Computed values

| crystal | space group | system | functional | remark | result | lab value |
|---|---|---|---|---|---|---|
| Ce3P4 | R-3m | - | DFT (PBEsol) | - | softest optical mode frequency at q = 0 (negative if unstable) 78.28 cm⁻¹ | - |
| rock-salt zinc sulfide | - | - | TPSS | - | DOS within ~0.2 eV of E$_F$ 0.131 states/eV per atom | - |
| Mg$_5$ZnO$_6$ | R32 | (0001) biaxial strain, ε = -0.5% | rigid-ion Morse (force field) | - | E$_{strain}$ 0.479 meV/atom; average in-plane stress (tensile positive) -1.379 GPa | - |
| LiCaYF6 | P3 | - | r2SCAN meta-GGA | - | softest optical mode frequency at q = 0 (negative if unstable) 143.5 cm⁻¹; one-third of the trace of the high-frequency dielectric tensor 2.358; directionally averaged long-wavelength refractive index 1.536; linear birefringence (e-ray index minus o-ray index) 0.016 | - |
| K$_2$Li$_2$SSe | P4mm | - | optB88-vdW | - | volume 22.8 Å³ per atom | - |
| SnMoS4 | Cm | +4.5% biaxial strain in the (100) plane | TM | - | DOS within ~0.2 eV of E$_F$ 0.367 states/eV per atom | - |
| Nb3CoAl3Ga2 | P-62m | on the lattice of Nb3CoAl3Si2 | HSE06 hybrid DFT | - | DOS within ~0.2 eV of E$_F$ 0.327 states/eV per atom; spin polarization near the Fermi level -19.56 %; largest local magnetic moment (spin contribution) 1.297 Bohr magnetons | - |
| BaMgCu$_2$ | R$\bar{3}$m | constrained to the BaMgAu$_2$ lattice | HSE06 hybrid DFT | - | DOS within ~0.2 eV of E$_F$ 0.472 states/eV per atom; average Fermi velocity 6.713 10⁵ m/s | - |
| ordered Cs$_{0.25}$Rb$_{1.75}$Te | Pm | - | DFT (PBEsol) | - | volume 45.6 Å³ per atom | - |
| Zn | Fm-3m | - | DFT (PBEsol) | - | DOS within ~0.4 eV of E$_F$ 0.315 states/eV per atom; intraband plasma frequency ω$_p$ (isotropic average) 11.69 eV; ρ × λ (directional average) 5.823 10⁻¹⁶ Ω m² | Zn (P63/mmc): plasma energy 10 eV |
| RbAuSeTe$_2$ | C2/c | - | r2SCAN meta-GGA | - | softest optical mode frequency at q = 0 (negative if unstable) 12.09 cm⁻¹ | - |
| yttrium niobate | P2/c | - | HSE06 hybrid DFT | - | computed direct gap E$_g$,dir 5.329 eV | YNbO4 (C2/c): optical gap 4.4 eV (at an unstated temperature, from Tauc plots of transmittance, on a single crystal) |
| ordered Ba$_{0.5}$Sr$_{0.5}$Mg | P4/mmm | - | MACE-MPA-0 (machine-learned potential) | - | softest optical mode frequency at q = 0 (negative if unstable) 41.18 cm⁻¹ | - |
| scandium dioxide | C2/m | uniaxial [100] strain of -1.5% | PET-OMat-S+D3(BJ) (machine-learned potential) | without LO-TO splitting | highest optical phonon frequency at Γ 931 cm⁻¹ | - |
| orthorhombic-I zirconia | Pbca | - | evGW@r2SCAN | - | computed bandgap energy 5.70 eV | ZrO2 (phase not stated): band gap 5.8 eV |
| thortveitite-type scandium pyrogermanate | - | (100) biaxial strain, ε = +3% | r2SCAN meta-GGA | without LO-TO splitting | highest optical phonon frequency at Γ 1009 cm⁻¹ | - |
| ZrTa$_2$Ru$_6$In$_3$ | Cmmm | - | MACE-MPA-0 (machine-learned potential) | - | Hill-averaged shear modulus G$_H$ 90.40 GPa; aggregate Young's modulus Y (VRH) 233.7 GPa; maximum phonon frequency at Γ (simulation cell) 223.8 cm⁻¹; ΔH$_{mix}$ relative to TaRu$_2$In (P4/mmm) and ZrRu$_2$In (P4/mmm) -12.49 meV/atom; Poisson's ratio ν$_H$ in the Hill approximation 0.293; polycrystalline longitudinal elastic wave velocity v$_l$ 5.144 km s⁻¹ | - |
| Ag$_3$Al$_2$GaSe$_6$ | C2 | - | r2SCAN0 | - | ΔH$_{mix}$ relative to AgAlSe$_2$ (P$\bar{4}$m2) and AgGaSe$_2$ (P$\bar{4}$m2) 0.806 meV/atom | - |
| Rb2PdF3Cl | Amm2 | - | SevenNet-l3i5 (machine-learned potential) | - | Hill-averaged shear modulus G$_H$ 7.79 GPa; aggregate Young's modulus Y (VRH) 19.57 GPa; Poisson's ratio ν$_H$ in the Hill approximation 0.256; polycrystalline longitudinal elastic wave velocity v$_l$ 2.580 km s⁻¹; transverse sound velocity v$_t$ of the polycrystalline aggregate 1.478 km s⁻¹; elastic Debye temperature θ$_D$ 168.1 K | - |
| cesium hexafluorozirconate | P$\bar{3}$m1 | - | DFT (PBEsol) | - | computed direct gap E$_g$,dir 7.080 eV | - |
| WZn$_2$Ga | P4/mmm | - | PET-OMat-S (machine-learned potential) | - | bulk elastic modulus 140 GPa | - |
| HfPtNiSi$_2$ | I$\bar{4}$m2 | - | r2SCAN meta-GGA | - | softest optical mode frequency at q = 0 (negative if unstable) 47.99 cm⁻¹ | - |
| Rb2ZnSnTe4 | I-42m | - | r2SCAN meta-GGA | - | formation energy from the elements -0.79 eV atom⁻¹ | - |
| HfPdPb | F$\bar{4}$3m | - | OFR2 | - | volume 21.5 Å³ per atom | - |
| LaYPS | R3m | - | PET-OMAD-S (machine-learned potential) | - | Hill-averaged shear modulus G$_H$ 37.78 GPa; aggregate Young's modulus Y (VRH) 99.07 GPa; second-order elastic constant C$_{11}$ 134.9 GPa; second-order elastic constant C$_{12}$ 53.60 GPa; second-order elastic constant C$_{13}$ 72.43 GPa; second-order elastic constant C$_{33}$ 119.8 GPa | - |
| V$_2$TiWS$_8$ | Pmm2 | - | r2SCAN+D3(BJ) | - | DOS within ~0.4 eV of E$_F$ 0.346 states/eV per atom; spin polarization near the Fermi level 26.54 %; largest local magnetic moment (spin contribution) 0.875 Bohr magnetons | - |
| wurtzite indium phosphide | P6$_3$mc | uniaxial [1$\bar{1}$00] strain of +1.5% | Vashishta (force field) | - | softest optical mode frequency at q = 0 (negative if unstable) 71.06 cm⁻¹ | - |
| aluminum phosphide | P4$_2$/mnm | biaxially strained by +1.5% in the (100) plane, cell otherwise fixed | r2SCAN meta-GGA | - | mean NN distance 2.381 Å; minimum distance from Al to its nearest neighbors 2.381 Å; distance from Al to its farthest first-shell neighbor 2.409 Å | - |
| V$_3$Zn$_6$Al$_2$Ga | C2/m | biaxially strained by -2.25% in the (001) plane, cell otherwise fixed | SOGGA11 | - | computed bandgap energy 0.00 eV | - |
| InScAl$_3$N$_5$ | R3m | uniaxial [0001] strain of -1.2% | DFT-LDA | - | E$_{strain}$ 1.761 meV/atom; uniaxial normal stress (compression negative) -3.934 GPa | - |
| Nb$_2$GaP | R$\bar{3}$m | constrained to the Zr$_2$GaP lattice | r2SCAN meta-GGA | without LO-TO splitting | highest optical phonon frequency at Γ 352 cm⁻¹ | - |
| Zn2RuGa3 | R-3m | - | PET-OMat-S (machine-learned potential) | - | formation energy from the elements -0.04 eV atom⁻¹ | - |